At the HSE06 level, strontium calcium oxide (SrCa4O5) (C2/m) shows a calculated minimum vertical gap between the valence and conduction bands of 5.48 eV.
According to r²SCANh, Sr4NaSiS4 (C2) has a calculated minimum vertical gap between the valence and conduction bands of 1.97 eV, a calculated band gap including spin-orbit coupling of 1.60 eV, a ρ_calc of 3.27 g/cm³ and an energy above the lowest-energy combination of other phases of 34 meV atom⁻¹.
At the HSE06 level, Ta2SiO7 (C2/c) shows a calculated minimum vertical gap between the valence and conduction bands of 5.20 eV and a calculated band gap including spin-orbit coupling of 5.15 eV.
According to HSE06, chalcopyrite BeGeP2 has a calculated minimum vertical gap between the valence and conduction bands of 1.92 eV and a calculated band gap including spin-orbit coupling of 1.58 eV.
According to HSE06, SiTe2 (I-42d) has a calculated minimum vertical gap between the valence and conduction bands of 2.31 eV and a calculated band gap including spin-orbit coupling of 2.21 eV.
At the HSE06 level, hafnium iridium tin telluride (Hf2Ir2SnTe) (P-4m2) shows a calculated minimum vertical gap between the valence and conduction bands of 1.07 eV.
According to r2SCAN, sodium vanadium oxide (Na3V5O14) (P1) has a calculated minimum vertical gap between the valence and conduction bands of 2.67 eV.
According to HSE06, magnesium zinc oxide (Mg7Zn3O10) (P-6m2) has a calculated minimum vertical gap between the valence and conduction bands of 4.42 eV, a ρ_calc of 3.93 g/cm³ and an energy above the lowest-energy combination of other phases of 54 meV atom⁻¹.
At the HSE06 level, Ag2S (I4132) shows a calculated minimum vertical gap between the valence and conduction bands of 0.82 eV. Experiment gives Ag2S (P21/c) a band gap of 1.1 eV.
According to HSE06, Mg2Ca4Sb2S3 (P-3m1) has a calculated minimum vertical gap between the valence and conduction bands of 2.15 eV and a calculated band gap including spin-orbit coupling of 1.18 eV.
According to HSE06, lithium indium oxide (LiInO2) (R-3m) has a calculated minimum vertical gap between the valence and conduction bands of 4.15 eV, a calculated band gap including spin-orbit coupling of 4.04 eV, a ρ_calc of 5.87 g/cm³ and an energy above the lowest-energy combination of other phases of 21 meV atom⁻¹. Experimentally, LiInO2 (I41/amd) has an optical gap of 4.0 eV (from a Tauc plot, at an unstated temperature, by diffuse reflectance, on a powder).
According to HSE06, magnesium titanium oxide (Mg5Ti3O8) (P-6m2) has a calculated minimum vertical gap between the valence and conduction bands of 1.97 eV.